Calculated properties

## CaZn3O4 (Amm2, #38)
WC results
cell volume per atom: 13.6 Å^3/atom

## Ni2Cu3 (C2/m, #12)
PBE results
cell volume per atom: 11.5 Å^3/atom

## TiSi4C5 (R3m, #160), Si-site P (site 2 of 4), 1 in 16
PET-OMat-S (machine-learned potential) results
energy of substitution: 0.48 eV

## ilmenite CdTiO3 (R-3), (10-11) surface, 4.3 Å film
PET-OMat-S (machine-learned potential) results
surface energy: 0.83 J/m2

## In2AlSb3 (P3m1), (11-20) surface, 6.7 Å film
LDA results
surface energy: 0.58 J/m2

## PdNiGe(11-20) (P3m1, #156), 4.1 Å film
PBE results
electron work function: 4.55 eV

## Pt2Pd2Se4Te3S, two-dimensional (2D) nanosheet
PBE results
formation energy per atom: -0.26 eV/atom

## NaZnAs (P4/nmm, #129), As-site Te, under +2.25% of biaxial strain in the (001) plane, 12.5% Te
PBEsol results
unit-cell edge length a: 4.217 angstrom
c: 7.011 angstrom
⟨dNN⟩ (dopant site, 4-fold coordination): 2.833 angstrom
per-atom volume change ΔV/V0: 1.010 %

## Zr2Ti3N5 (R-3m), neutral Ti vacancy (site 1 of 2), 40-atom cell, from the pure elements
r2SCAN results
E_f: 3.55 eV

## Ag2CeAs2(11-20) (P-3m1, #164), 6.5 Å film
PBE results
surface energy: 0.83 J/m2

## PtNi2(010) (P21/m, #11), 4.0 Å film
PBEsol results
surface energy: 2.85 J/m2

## CdMgZn2Se2Te2 (Cmm2, #35), neutral antisite Mg on the Zn sublattice, 32-atom cell, from the pure elements
PET-OMat-S+D3(BJ) (machine-learned potential) results
E_f: -1.01 eV

## Ga7AsSb6 (Cm), P substituting for Sb (site 3 of 6), 1 in 18
r2SCAN+rVV10 results
remark: doubtful: it includes the strain energy of another functional's geometry
energy of substitution: -0.36 eV

## Ti4S4TeSe3, Se-site P in a sheet, 1 in 9
PBEsol results
remark: doubtful
electron work function: 5.47 eV

## B2 PdAl(110) (Pm-3m, #221), 10.9 Å film
r2SCAN results
remark: doubtful: it includes the strain energy of another functional's geometry
surface energy: 1.33 J/m2

## CaSiGe (R3m)
LDA results
density of states within about 0.4 eV of the Fermi energy: 0.257 states/eV per atom

## Mn2Sb (dimanganese antimonide) (P4/nmm, #129)
PBE results
remark: not the ground state; doubtful: it includes the strain energy of another functional's geometry
formation energy per atom: 0.11 eV/atom
measured: formation enthalpy = -27 kJ/mol (give or take 0.015, at 298 K, by direct synthesis calorimetry)

## InGaNAs (P3m1, #156)
revPBE+D3(BJ) results
density of states within about 0.2 eV of the Fermi energy: 0.296 states/eV per atom

## Cd2SSe (P-4m2, #115)
LDA results
calculated largest gap near EF: 0.520 eV
calculated energy separation between the highest filled and lowest empty states: 0.520 eV

## LiYAlSi2(100) (Imm2, #44), 4.0 Å film
PBE results
mean NN distance: 2.568 angstrom
distance between the top and bottom atomic planes of the slab: 3.016 angstrom
shortest interatomic distance: 2.363 angstrom

## Y2ZnSe4 spinel, Y-site Zr, 25% Zr
PBEsol results
unit-cell edge length a: 11.23 angstrom
⟨dNN⟩ (dopant site, 6-fold coordination): 2.716 angstrom
per-atom volume change ΔV/V0: -3.074 %

## In6As4SbP (Cm, #8)
PBE results
In3As2Sb–In3As2P mixing energy (Imm2 endmembers as reference): 6.158 meV atom⁻¹

## CdZnS2 (P-4m2, #115), neutral antisite Zn on the Cd sublattice, 32-atom cell
HSE06@PBE results
calculated largest gap near EF: 2.449 eV
calculated energy separation between the highest filled and lowest empty states: 2.449 eV

## Au3Bi (Pmmn, #59)
PBE results
density of states within about 0.2 eV of the Fermi energy: 0.441 states/eV per atom